DFT results

alpha-SnO; LDA; cell volume per atom: 16.6 Å3/atom; vs measured: volume = 18.13 Å³/atom (296 K, diffraction)
GeSi₅ (#10), external pressure of 3 GPa; PBEsol; a: 6.627 Å; unit-cell parameter b: 3.831 Å; cell length c: 9.370 Å; D_calc: 2.974 g/cm^3; mean nearest-neighbour distance: 2.333 Å; shortest Ge–neighbor distance in the first coordination shell: 2.360 Å
CsAu (Pm-3m); PBE0; calculated band gap: 1.70 eV; vs measured: band gap = 2.5 eV
In₃GaSe₄ (#156), -0.5% strain applied along the [0001] axis; PBE0@PBE; calculated band gap: 1.59 eV
La₂ScAlO₆ (#87); PBE; calculated direct band gap: 3.540 eV
PX-phase PbTiO₃, +2% uniaxial deformation along [110], cell otherwise fixed; optB88-vdW; strain-induced change in total energy: 1.893 meV per atom; σ (uniaxial, tension positive): 2.030 GPa
SrLuAl₄Ge₄ (#10); PBEsol (remark: doubtful: it includes the strain energy of another functional's geometry); ΔH_f: -0.38 eV/atom
SnGe₉ (#160); MACE-MPA-0 (machine-learned potential); wavenumber of the lowest-lying optical phonon at the Brillouin zone centre (negative if imaginary): 41.32 cm⁻¹
RuAl₂ (#139), -1% strain applied along the [100] axis; PBEsol; strain-induced change in total energy: 1.202 meV per atom; σ (uniaxial, tension positive): -2.576 GPa
BiTeI, two-dimensional crystal; r2SCAN (remark: doubtful); E_vac − E_VBM: 6.23 eV
ZrTi₂PdSi₄ (#6); PBEsol; ΔH_f: -0.67 eV/atom
VO₂(B), (100)-plane biaxial strain: +2%, cell clamped out of plane; PBE; mean nearest-neighbour distance: 1.830 Å; shortest O–neighbor distance in the first coordination shell: 1.692 Å; longest O–neighbour distance in the first coordination sphere: 2.087 Å
BaZrAl₄Ge₄ (#10), biaxial ε_∥ = -1%, (001) plane; PBEsol; DOS within ~0.2 eV of E_F: 0.412 states/eV per atom
FeSO₃F (#14); PBE+U; ΔH_f: -1.85 eV/atom
Hf3Mo3C4Si2 (P-3m1); SevenNet-l3i5 (machine-learned potential); wavenumber of the lowest-lying optical phonon at the Brillouin zone centre (negative if imaginary): 50.59 cm⁻¹
YCd₄BiO₄ (#123); SevenNet-l3i5 (machine-learned potential); incompressibility: 67 GPa